Simulation summary

- alpha-Zr₂N₂S, biaxially strained by -1% in the (0001) plane: PBEsol on HSE06 bands + spin-orbit coupling electron mobility at 300 K (mean over directions) 223.7 cm²/(V s), electron mobility at 300 K (in the strained plane, on average) 268.6 cm²/(V s), electron mobility at 300 K (normal to the strained plane) 133.9 cm²/(V s), hole mobility at 300 K (mean over directions) 221.2 cm²/(V s), hole mobility at 300 K (in the strained plane, on average) 208.2 cm²/(V s), hole mobility at 300 K (normal to the strained plane) 247.1 cm²/(V s)
- InAlNSb (space group R3m): DFT-PBEsol (remark: without LO-TO splitting) highest zone-center phonon frequency 664 cm-1
- wurtzite boron phosphide, under uniaxial strain of +3% in the [0001] direction, other dimensions fixed: HSE06@PBE calculated band gap 1.70 eV; vs measured: unstrained BP (F-43m): band gap 2.0 eV (298 K)
- GaAl₂P₃ (space group I4̄m2), under uniaxial strain of +1.6% in the [001] direction, other dimensions fixed: GFN1-xTB (tight binding) energy relative to the unstrained cell 1.758 meV/atom, uniaxial stress, positive in tension 1.612 GPa
- delafossite CuAlO2 (space group R-3m): GLLB-SC calculated band gap 3.40 eV
- CaMg2Sb2 (space group C2/m): DFT-PBEsol shear modulus (Hill average) 27.46 GPa, Young's modulus (Hill average) 67.84 GPa, Poisson's ratio (Hill average) 0.235, longitudinal speed of sound in a polycrystal 4.476 km/s, transverse speed of sound in a polycrystal 2.633 km/s, elastic Debye temperature 286.6 K; vs measured: CaMg2Sb2 (P-3m1): longitudinal speed of sound 4.33 km/s (polycrystal), transverse speed of sound 2.716 km/s (polycrystal)
- Hf₂CP (space group P3̄m1): DFT-PBE lowest optical phonon at the zone centre (negative if imaginary) 126.4 cm⁻¹
- RuB2-type osmium diboride: DFT-PBEsol volume 9.1 Å³/atom; vs measured: volume 9.14 Å³/atom (diffraction)
- rutile germanium oxide, under an applied pressure of 1.5 GPa: PET-MAD-S 1.6 (machine-learned potential) volume 9.3 Å³/atom; vs measured: GeO2 (P42/mnm) at ambient pressure: volume 9.26 Å³/atom (diffraction)
- ZnCd₃Se₄ (space group P4̄3m): PET-OMAD-S (machine-learned potential) bulk modulus 54 GPa
- RbO₃Br (space group R3m), biaxially strained by +1% in the (0001) plane: DFT (r2SCAN) lattice constant a 6.258 Å, lattice constant c 7.986 Å, density 3.925 g/cm³, shortest distance from Rb to its first shell of neighbours 3.069 Å, longest distance from Rb to its first shell of neighbours 3.169 Å; vs measured: unstrained RbO3Br (G0_7 type, R3m): a = 6.2, c = 8.12 Å
- fcc elemental silver, -3% biaxial strain in (001), no Poisson relaxation: WC resistivity times mean free path, ρλ (in the basal plane) 8.179 10⁻¹⁶ Ω m², resistivity times mean free path, ρλ (along c) 8.135 10⁻¹⁶ Ω m², energy relative to the unstrained cell 25.28 meV/atom, mean in-plane stress, positive in tension -8.703 GPa